CsKNaI3 (C2/m)
functional: SOGGA
remark: doubtful: it includes the strain energy of another functional's geometry
enthalpy of formation: -1.51 eV per atom

TaNi (P4/nmm), (001) surface, 11.5 Å thick
functional: DFT (PBEsol)
DOS near EF (about ±0.2 eV): 0.851 states/eV per atom

Ni2SiO4 spinel, substitutional chlorine impurity at the oxygen site (Cl_{O}), on 1 of 16 sublattice sites
functional: HISS
remark: doubtful: the run may have ended in a false, metastable or unconverged electronic or spin state
theoretical widest DOS gap near the Fermi level EF: 3.505 eV
theoretical ε(lowest unoccupied) − ε(highest occupied): 0.000 eV
largest local magnetic moment (spin contribution): 1.786 μ_B

Sr2Pd3InGe4 (C222), substitutional silicon impurity at the germanium site (Si_{Ge}) (site 2 of 3), on 1 of 12 sublattice sites
functional: DFT (r2SCAN)
DOS near EF (about ±0.4 eV): 0.398 states/eV per atom

perovskite-type CdGeO3, substitutional silicon impurity at the germanium site (Si_{Ge}), on 1 of 8 sublattice sites
functional: PET-OMat-S (machine-learned potential)
energy of substitution: -2.36 eV

WMo3P6As2 (Cm)
functional: HSE12s
V/N: 14.9 Å³ per atom

β-TeO3, (10-10) surface, 5.7 Å thick
functional: hybrid DFT (HSE06)
theoretical Eg (direct): 2.519 eV

Ir2NiGa (Fm-3m)
functional: PBEsol+DMFT
highest long-lived on-site d-electron moment in the paramagnetic (PM) phase: 0.366 μ_B
largest instantaneous d-shell moment m_inst: 1.076 μ_B

perovskite LuGaO3 (Pnma), (100) surface, 5.5 Å thick
functional: HISS
remark: doubtful: it includes the strain energy of another functional's geometry
surface energy σ: 1.43 J m-2

Si3C (P-6m2), substitutional oxygen impurity at the carbon site (O_{C}), on 1 of 8 sublattice sites
functional: DFT (PBEsol)
DOS near EF (about ±0.4 eV): 0.147 states/eV per atom

ScHfRuNi (F-43m)
functional: HSEsol
DOS near EF (about ±0.4 eV): 0.498 states/eV per atom

AuAg2 (Immm)
functional: DFT (PBEsol)
DOS near EF (about ±0.2 eV): 0.258 states/eV per atom
mean carrier speed at the Fermi energy: 11.88 10⁵ m/s

LiFeAl2O6 (C2/m), (010) surface, 8.4 Å film
functional: HISS
remark: not the ground state
largest local magnetic moment (spin contribution): 2.950 μ_B

PbSe2 (I4/mcm), substitutional sodium impurity at the lead site (Na_{Pb}), on 1 of 8 sublattice sites
functional: hybrid DFT (HSE06)
energy of substitution: -0.68 eV

Ti3MoRh2 (P4/mmm)
functional: SevenNet-0 (machine-learned potential)
remark: without LO-TO splitting
highest optical phonon frequency at Γ: 217 cm^-1

HfWSi, (100) film, about 10 Å thick
functional: MGGAC
DOS near EF (about ±0.2 eV): 0.544 states/eV per atom

ScHf2Pt2 (P4/mbm)
functional: revTPSS
DOS near EF (about ±0.4 eV): 0.942 states/eV per atom

Ti3Pd7 (C2/m)
functional: hybrid DFT (HSE06)
theoretical electronic band gap: 0.00 eV

TiTa2Ru4Al (R-3m), (11-20) surface, 4.3 Å thick
functional: DFT (r2SCAN)
DOS near EF (about ±0.2 eV): 0.594 states/eV per atom

AlGa2B3N6 (P31m)
functional: DFT (PBEsol)
hole effective mass (harmonic mean over directions): 0.784 m_0
arithmetic mean of the Voigt and Reuss shear moduli: 140.9 GPa
polycrystalline Young's modulus (Hill): 355.4 GPa
highest Gamma-point phonon wavenumber of the calculated cell: 1040 cm^-1
AlBN2–GaBN2 mixing energy (P3m1 endmembers as reference): -1.936 meV atom⁻¹
νH: 0.261

scheelite-type CaMoO4 (I41/a)
functional: DFT (r2SCAN)
theoretical widest DOS gap near the Fermi level EF: 3.805 eV
theoretical ε(lowest unoccupied) − ε(highest occupied): 3.805 eV
lab value: band gap = 4.5 eV (tetragonal scheelite, single crystal, optical absorption)

Sc4Ru7Ge6 (Im-3m), substitutional manganese impurity at the ruthenium site (Mn_{Ru}) (6-fold site), on 1 of 14 sublattice sites
functional: r2SCAN+rVV10
DOS near EF (about ±0.4 eV): 0.667 states/eV per atom
electron spin polarization in an energy window around EF: 3.86 %
largest local magnetic moment (spin contribution): 3.125 μ_B

BaCd2 (Imma), substitutional strontium impurity at the barium site (Sr_{Ba}), on 1 of 8 sublattice sites
functional: r2SCAN+SOC
DOS near EF (about ±0.4 eV): 0.730 states/eV per atom

Ba2LaTaO6 (R-3), substitutional lutetium impurity at the barium site (Lu_{Ba}), on 1 of 8 sublattice sites
functional: hybrid DFT (HSE06)
remark: doubtful: it includes the strain energy of another functional's geometry
energy of substitution: 1.79 eV

SrAu3Ge (C2/m), neutral strontium vacancy (V_{Sr}), 30-atom simulation cell
functional: vdW-DF3-opt1
remark: doubtful: the average over energy may be far from the value at the Fermi level itself, and can even change the other way
DOS near EF (about ±0.4 eV): 0.329 states/eV per atom

TaNb2O6 (P42/mnm), (100) surface, 9.8 Å thick
functional: hybrid DFT (HSE06)
EA: 4.30 eV

LaPd4In2 (I4/mmm), (101) surface, 8.7 Å film
functional: optB88-vdW
vacuum work function: 4.61 eV

NbMoWSe6 (Cm)
functional: HSE03
remark: doubtful: it includes the strain energy of another functional's geometry
NbMo2Se6–NbW2Se6 mixing energy (Cm endmembers as reference): -1.301 meV atom⁻¹

PtAg3 (Pm-3m)
functional: DFT (PBEsol)
V/N: 16.1 Å³ per atom

SrPdP (P63/mmc), (11-20) surface, 8.2 Å film
functional: BLYP
remark: doubtful: it includes the strain energy of another functional's geometry
surface energy σ: 0.74 J m-2

andalusite-type Al2GeO5
functional: DFT (PBEsol)
effective mass of electrons: 0.40 m_0

Ag3Cu2Al3 (P3m1)
functional: EAM (force field)
B0: 104 GPa